Simulation summary

CuAu-type IrNb by r²SCAN → a 2.860 Å, lattice constant c 3.873 Å, calculated density 14.94 g/cc, average nearest-neighbor distance ⟨dNN⟩ 2.800 Å; vs experiment: a = 2.848, c = 3.863 Å (diffraction), density = 15.2 g/cm³ (L1_0)
Al2SeTe3Zn in P1, no. 1 by r²SCAN → a 5.936 Å, unit-cell parameter b 5.945 Å, lattice constant c 7.143 Å, calculated density 4.697 g/cc, average nearest-neighbor distance ⟨dNN⟩ 2.523 Å, shortest Te–neighbor distance in the first coordination shell 2.625 Å